Calculated properties

Q: What does derived from a Pourbaix diagram (r2SCAN+U, with tabulated energies of ions and oxides) give for 2H-BaMnO3 (P63/mmc)?
A: The highest energy above the Pourbaix hull per Mn atom at pH 14 for potentials from 0.6 to 1.5 V is 0.70 eV.